Q: What does r2SCAN meta-GGA give for beta′-MoO$_3$ (space group P2$_1$/c, No. 14) (remark: without LO-TO splitting)?
A: The highest zone-center phonon is 1028 cm⁻¹.
In the lab, MoO3 (alpha, orthorhombic layered, Pnma) shows a highest zone-centre phonon of 992 cm⁻¹ (300 K, micro-Raman).

Q: What does B3LYP give for Ca$_2$TiO$_4$ (space group I4/mmm, No. 139) (remark: without LO-TO splitting)?
A: The highest zone-center phonon is 619 cm⁻¹.

Task: estimate the HSE06 hybrid DFT result for Bi$_2$Ge$_2$O$_7$ (space group Fd$\bar{3}$m, No. 227) (remark: without LO-TO splitting).
Answer: highest zone-center phonon 706 cm⁻¹

Q: What does r2SCAN meta-GGA give for Ba$_6$Hf$_5$TiO$_{18}$ (space group C2/m, No. 12) (remark: without LO-TO splitting)?
A: The highest zone-center phonon is 803 cm⁻¹.

Q: What does r²SCANh give for Bi$_2$O$_3$ (space group R$\bar{3}$c, No. 167) (remark: without LO-TO splitting)?
A: The highest zone-center phonon is 551 cm⁻¹.

Q: What does HSEsol give for CrNbO$_4$ (space group P$\bar{1}$, No. 2) (remark: without LO-TO splitting)?
A: The highest zone-center phonon is 846 cm⁻¹.

Task: estimate the r²SCANh result for Ga$_4$GeTe$_4$ (space group I$\bar{4}$, No. 82) (remark: without LO-TO splitting).
Answer: highest zone-center phonon 272 cm⁻¹

Task: estimate the r2SCAN meta-GGA result for Zr$_2$TiGeO$_8$ (space group I$\bar{4}$2m, No. 121) (remark: without LO-TO splitting).
Answer: highest zone-center phonon 766 cm⁻¹

Q: What does HSE06 hybrid DFT give for CsTl4InAl4Ge5O20 (space group P-4) (remark: without LO-TO splitting)?
A: The highest zone-center phonon is 963 cm⁻¹.

Task: estimate the r²SCAN+U result for MgV$_2$O$_4$ (space group I4$_1$/a, No. 88) (remark: without LO-TO splitting).
Answer: highest zone-center phonon 675 cm⁻¹

Task: estimate the r2SCAN meta-GGA result for GdScO3 (space group Pnma) (remark: without LO-TO splitting).
Answer: highest zone-center phonon 663 cm⁻¹
Experiment gives it a highest zone-centre phonon of 669 cm⁻¹ (single crystal, polarized Raman scattering at room temperature).

Task: estimate the HSE06 hybrid DFT result for K$_3$As$_4$OBr$_2$Cl$_4$F$_7$ (space group P1, No. 1) (remark: without LO-TO splitting).
Answer: highest zone-center phonon 788 cm⁻¹

Q: What does r2SCAN meta-GGA give for Cd$_2$Hf$_7$O$_{16}$ (space group R$\bar{3}$, No. 148) (remark: without LO-TO splitting)?
A: The highest zone-center phonon is 787 cm⁻¹.

Task: estimate the r2SCAN meta-GGA result for Zn8Si18O41(BO3)2 (space group C2) (remark: without LO-TO splitting).
Answer: highest zone-center phonon 1429 cm⁻¹

Q: What does r2SCAN meta-GGA give for YMg(CN$_2$)N (space group R3m, No. 160) (remark: without LO-TO splitting)?
A: The highest zone-center phonon is 2154 cm⁻¹.

Q: What does r²SCAN+U give for Ba3SrNiO5 (space group P4/nmm) (remark: without LO-TO splitting)?
A: The highest zone-center phonon is 517 cm⁻¹.

Q: What does r²SCANh give for SiC (space group P6$_3$/mmc, No. 194) (remark: without LO-TO splitting)?
A: The highest zone-center phonon is 908 cm⁻¹.
Experimentally, SiC (3-layer polytype, F-43m) has a highest zone-centre phonon of 795 cm⁻¹ (Raman).

Task: estimate the HSE06+D3 result for IrB (space group F$\bar{4}$3m, No. 216) (remark: without LO-TO splitting).
Answer: highest zone-center phonon 651 cm⁻¹

Task: estimate the PBE0 result for CsReO$_4$ (space group P2$_1$/c, No. 14) (remark: without LO-TO splitting).
Answer: highest zone-center phonon 1031 cm⁻¹

Q: What does r²SCANh give for SnGeSe2 (space group P213) (remark: without LO-TO splitting)?
A: The highest zone-center phonon is 214 cm⁻¹.

Task: estimate the r²SCAN+rVV10 result for CaBi$_2$Te$_4$ (space group R$\bar{3}$m, No. 166) (remark: without LO-TO splitting).
Answer: highest zone-center phonon 200 cm⁻¹

Q: What does r²SCANh give for Na$_2$Zn$_4$W$_4$SiO$_{16}$F$_6$ (space group C2/m, No. 12) (remark: without LO-TO splitting)?
A: The highest zone-center phonon is 936 cm⁻¹.

Q: What does r²SCAN+U give for Na$_{10}$Cu$_5$Ti$_4$GeO$_{20}$ (space group C2/m, No. 12) (remark: without LO-TO splitting)?
A: The highest zone-center phonon is 650 cm⁻¹.

Q: What does r²SCANh give for Ti$_7$SiO$_{16}$ (space group R$\bar{3}$, No. 148) (remark: without LO-TO splitting)?
A: The highest zone-center phonon is 752 cm⁻¹.

Q: What does r²SCANh give for YAu8Sc7S16 (space group R-3m) (remark: without LO-TO splitting)?
A: The highest zone-center phonon is 431 cm⁻¹.

Q: What does r²SCANh give for BaZr$_2$Ti$_4$O$_{13}$ (space group C2/m, No. 12) (remark: without LO-TO splitting)?
A: The highest zone-center phonon is 979 cm⁻¹.

Q: What does r²SCAN+U give for W$_3$TeO$_{12}$ (space group P1, No. 1) (remark: without LO-TO splitting)?
A: The highest zone-center phonon is 1047 cm⁻¹.

Task: estimate the r²SCAN+U+rVV10 result for Cu(BF$_4$)F (space group C2/m, No. 12) (remark: without LO-TO splitting).
Answer: highest zone-center phonon 1261 cm⁻¹

Q: What does r²SCAN+U give for FeAl$_2$V$_3$O$_{12}$ (space group C2/m, No. 12) (remark: without LO-TO splitting)?
A: The highest zone-center phonon is 970 cm⁻¹.

Q: What does r2SCAN meta-GGA give for SrB2O4 (space group P21/c) (remark: without LO-TO splitting)?
A: The highest zone-center phonon is 1199 cm⁻¹.

Task: estimate the r²SCAN+U result for FeRh3O6 (space group R3) (remark: without LO-TO splitting).
Answer: highest zone-center phonon 630 cm⁻¹

Q: What does r2SCAN meta-GGA give for LaDyTi$_2$O$_5$S$_2$ (space group C2/m, No. 12) (remark: without LO-TO splitting)?
A: The highest zone-center phonon is 883 cm⁻¹.